DFT results

DFT (PBEsol) gives InBPAs (P3m1) a lattice parameter a of 3.713 Å and a c-axis length of 6.393 Å.

DFT (PBE) predicts that Y2In2AlGa3O12 (R3) has a harmonic average of the effective mass of holes over crystal directions of 1.952 mₑ.

DFT (PBE) gives KZnP (P63/mmc) (biaxially strained by -1% in the (0001) plane) a lattice parameter a of 4.053 Å and a c-axis length of 10.31 Å. Measurements on unstrained KZnP (P63/mmc) find a = 4.09, c = 10.14 Å (diffraction).

DFT (PBE) predicts that the (010) surface of Ni2GeSi (P21/m) (3.4 Å film) has a mean distance to the closest neighbouring atom of 2.248 Å, a z_max − z_min of the slab's atomic positions of 2.930 Å and a shortest interatomic distance of 2.211 Å.

HSE06 hybrid DFT gives rocksalt magnesium selenide (Fm-3m) a calculated Eg of 2.61 eV. Experimentally, MgSe (zinc blende, F-43m) has a band gap of 4.05 eV (300 K).

PET-MAD-S 1.6 (machine-learned potential) gives the (11-20) surface of Ga2AlBAs4 (P3m1) (film thickness 7.7 Å) a surface energy per unit area of 0.51 J/m^2.

r2SCAN meta-GGA gives the (11-20) surface of GaAlNAs (P3m1) (film thickness 5.4 Å) an ionisation energy of 5.33 eV.

rev-vdW-DF2 predicts that Ca12N4AsP3 (Pm) (remark: doubtful: it includes the strain energy of another functional's geometry) has an E_f of -1.21 eV/atom.

r2SCAN meta-GGA predicts that Hf3Nb2C5 (C2/m) has an electronic DOS in a window of about ±0.4 eV centered on the Fermi energy of 0.265 states/eV per atom.

r2SCAN meta-GGA predicts that O_N (next to 2 Hf and 4 Sc) in HfSc3N4 (Pm-3m) (substitution level 1/16) has an electronic DOS in a window of about ±0.4 eV centered on the Fermi energy of 0.149 states/eV per atom.

DFT (PBEsol) predicts that the (0001) surface of Mn3Fe4 (R-3m) (film thickness 5.6 Å) (remark: doubtful) has a mean distance to the closest neighbouring atom of 2.284 Å, a z_max − z_min of the slab's atomic positions of 4.601 Å and a shortest interatomic distance of 2.272 Å.

rVV10 predicts that a nanosheet of boron nitride (P-6m2) (3-layer slab) has an ionisation energy of 5.84 eV.

DFT (PBEsol) predicts that wolframite-type scandium tantalate has an atomic volume of 11.6 Å3/atom.

SevenNet-l3i5 (machine-learned potential) gives NiCu5 (C2/m) an E_f of 0.01 eV/atom.

DFT-LDA predicts that a nanosheet of SnSSe (P3m1) (2-layer slab) has a me* of 0.32 mₑ.

r2SCAN meta-GGA gives PtPd3Si4 (Cmc21) an E_f of -0.57 eV/atom.

DFT (PBEsol) gives a neutral Si vacancy (site 5 of 5) in SnCSi14 (P-42m) (32-atom cell, from the pure elements) a formation energy of 1.65 eV.

r2SCAN meta-GGA gives a (010) slab of iron monoboride (thickness ≈ 7 Å, Co substituted for the outermost Fe) (remark: doubtful) an electron work function of 4.96 eV.

DFT (PBE) predicts that ordered PbSe0.5Te0.5 (R-3m) has an atomic volume of 32.4 Å3/atom.

r2SCAN meta-GGA predicts that Ge_Si in α-strontium disilicide (12.5% Ge-doped) has a lattice parameter a of 6.566 Å, an average bond length at the dopant site (3 nearest neighbors) of 2.464 Å and a relative change in mean atomic volume of 1.224 %.

PET-OMAD-S (machine-learned potential) gives Ta5Nb (P2/m) a lowest optical-branch frequency at the BZ center (negative for an imaginary mode) of 58.01 cm⁻¹.

WC predicts that the (110) surface of AgTaS3 (Cmcm) (6.5 Å film) (remark: doubtful: it includes the strain energy of another functional's geometry) has a surface energy per unit area of 0.92 J/m^2.

DFT (PBEsol) gives Ag2PtH4 (I4/mmm) a density of 9.408 g/cm^3, a mean distance to the closest neighbouring atom of 1.852 Å, a lattice parameter a of 5.095 Å, a c-axis length of 5.642 Å and an average distance from Ag to its 8 nearest neighbors of 2.291 Å.

DFT (PBEsol) gives the (100) surface of CaPd2P2 (I4/mmm) (film thickness 8.2 Å) a calculated Eg of 0.00 eV. When bulk CaPd2P2 (ThCr2Si2 type, I4/mmm) is measured, the band gap is 0 eV (a metal, no gap).

r2SCAN meta-GGA predicts that P substituting for As in B2AlAsSb2 (P3m1) (1 in 4) (remark: doubtful: it includes the strain energy of another functional's geometry) has an energy of substitution of -0.49 eV.

DFT (PBE) predicts that ordered RbAl0.25Ga0.75O2 (P-4m2) (remark: doubtful: it includes the strain energy of another functional's geometry) has a ΔH_mix relative to RbAlO2 (Fd-3m) and RbGaO2 (Fd-3m) of 0.110 meV per atom.

PET-MAD-S 1.6 (machine-learned potential) gives a neutral Mo vacancy (site 1 of 2) in Ta2Mo2CN3 (P3m1) (32-atom cell, from the pure elements) a formation energy of 0.95 eV.

r2SCAN+rVV10 predicts that Mg6Zn2BN (P4/mmm) has an electronic DOS in a window of about ±0.4 eV centered on the Fermi energy of 0.365 states/eV per atom.

PET-OMAD-S (machine-learned potential) gives the (001) surface of rutile VO2 (P42/mnm) (5.4 Å film) a surface energy per unit area of 1.23 J/m^2.

DFT (PBE) predicts that the (0001) surface of η-TiNi3 (P63/mmc) (film thickness 10.4 Å) has an electron work function of 5.01 eV.

DFT (PBE) predicts that Al_Sn in Mn2HgSn (Pmmm) (substitution level 1/8) has a lattice parameter a of 3.079 Å, a b-axis lattice constant of 3.799 Å, a c-axis length of 6.062 Å, an average bond length at the dopant site (12 nearest neighbors) of 2.856 Å and a relative change in mean atomic volume of -1.703 %.

DFT (PBE) gives neutral Va_Hf in vacancy-ordered double perovskite cesium hafnium chloride (periodic cell with 36 atoms) a calculated maximum bandgap in the neighbourhood of the Fermi energy of 2.391 eV and a calculated HOMO-LUMO energy gap ΔEHL of 0.953 eV. When undoped Cs2HfCl6 (Fm-3m) is measured, the optical gap is 5.6 eV (powder, photoluminescence excitation maximum of the intrinsic 375 nm emission).